Calculated properties

BaLaRu2Ge2 (P4mm, #99) by HSE -> mean atomic volume 25.1 Å³ per atom
LaLuZrGa2 (I-4m2, #119), at 4 GPa by AM05 -> near-Fermi-level density of states (DOS, window half-width ≈ 0.2 eV) 0.980 states/eV per atom
Ta4GeC2P (P-6m2, #187) by r²SCAN -> phonon-limited in-plane resistivity ρ_ab at 300 K 22.45 uOhm cm, phonon resistivity ρ_ph parallel to c at T = 300 K 20.42 uOhm cm, dimensionless electron–phonon coupling λ_el-ph 0.379, electron mean free path at 300 K 8.868 nm
ordered Hg0.4Zn0.6S0.4Te0.6 (R3m, #160) by r²SCANh -> calculated direct gap E_g,dir 0.210 eV
ordered Sn2.5Ge0.5SiC (Cm, #8) by LDA -> calculated band gap E_g 0.00 eV
wurtzite BAs (P63mc) by LDA -> calculated direct gap E_g,dir 2.273 eV [expt.: BAs (F-43m): smallest direct gap 4.12 eV (298 K, ellipsometry)]
GaSnSb (P-3m1, #164), -3% uniaxial strain along [1-100] by LDA -> near-Fermi-level density of states (DOS, window half-width ≈ 0.2 eV) 0.035 states/eV per atom, strain-induced change in total energy 6.319 meV per atom, longitudinal stress in uniaxial tension (+) or compression (−) -2.214 GPa
Ca2YCu3 (P4/mmm, #123) by HISS -> near-Fermi-level density of states (DOS, window half-width ≈ 0.2 eV) 0.588 states/eV per atom
ordered KMgAs0.5Sb0.5 (P4mm, #99) by HSE -> calculated band gap E_g 1.73 eV
HfPtS2Se2 (C2/m) by rVV10 -> Voigt–Reuss–Hill shear modulus 16.70 GPa, E_VRH 43.66 GPa, Poisson's ratio from the Hill-averaged bulk and shear moduli 0.307
Li3Cl2At (Imm2) by AM05 -> mean atomic volume 25.3 Å³ per atom
Heusler NbRu2Ga (Fm-3m) by WC -> near-Fermi-level density of states (DOS, window half-width ≈ 0.4 eV) 0.130 states/eV per atom
ZrTi2AgN (P4/mmm, #123) by r²SCAN+D3(BJ)+SOC -> near-Fermi-level density of states (DOS, window half-width ≈ 0.2 eV) 0.786 states/eV per atom
ordered Cd0.25Hg0.25Zn0.5Se (P3m1, #156) by r²SCAN (remark: doubtful) -> c-axis phonon thermal conductivity κ_ph at T = 300 K 0.893 W/(m·K)
ordered Si0.5Sn0.25Ge0.25 (Fmm2, #42) by r²SCAN -> a 4.052 Å, unit cell dimension b 9.713 Å, cell parameter along the c axis 10.34 Å, ρ 4.040 g cm⁻³, ⟨d_NN⟩ 2.450 Å, avg. distance from Sn to its 4 NNs 2.610 Å
InHCl (I4/mmm, #139), at 4 GPa by evGW@r²SCAN -> calculated band gap E_g 4.12 eV
MgCu2GeTe3Se (Cm, #8), on the lattice of MgCu2SiTe3Se by PET-OMat-S (machine-learned potential) -> softest optical mode frequency at q = 0 (negative if unstable) 41.13 cm-1
Be2CuGaSe4 (I-42m, #121) by MACE-MPA-0+D3(BJ) (machine-learned potential) -> softest optical mode frequency at q = 0 (negative if unstable) 90.64 cm-1
LiLuOS (P4/nmm) by HSEsol -> calculated direct gap E_g,dir 3.836 eV
LaTe2 (C2/m, #12) by LDA -> mean atomic volume 34.7 Å³ per atom [expt.: LaTe2 (P4/nmm): volume 31.74 Å³/atom (diffraction)]
Mg2AuAg (Fm-3m, #225) by MACE-MPA-0 (machine-learned potential) -> E_form -0.44 eV atom⁻¹
LaAu5 (P4/mmm) by r²SCAN -> E_form -0.37 eV atom⁻¹
Ca2LaSe3 (Immm, #71) by PET-OMAD-S (machine-learned potential) (remark: without LO-TO splitting) -> top zone-centre optical mode 188 cm-1
ScZr2Mg (I-4m2, #119) by HSE (remark: without LO-TO splitting) -> top zone-centre optical mode 255 cm-1